Computed values

DFT-LDA run on PtPdNi2Si4 (space group Pm) finished: density of states within about 0.2 eV of the Fermi level = 0.257 states/eV per atom
DFT (PBEsol) run on rock-salt NaF (space group Fm-3m) finished: volume = 13 Å³ per atom [lab value: volume 12.49 Å³/atom (341 K, diffraction)]
HSE06@PBE run on α-Ga2O3 (space group R-3c) finished: calculated smallest direct gap = 4.614 eV [lab value: smallest direct gap 5.3 eV (α (corundum))]
CHGNet 0.3.0 (machine-learned potential) run on Ba2SnPbO6 (space group Fm-3m), biaxial ε∥ = +1.6%, (110) plane finished: energy relative to the unstrained cell = 4.253 meV/atom, mean in-plane stress, positive in tension = 2.643 GPa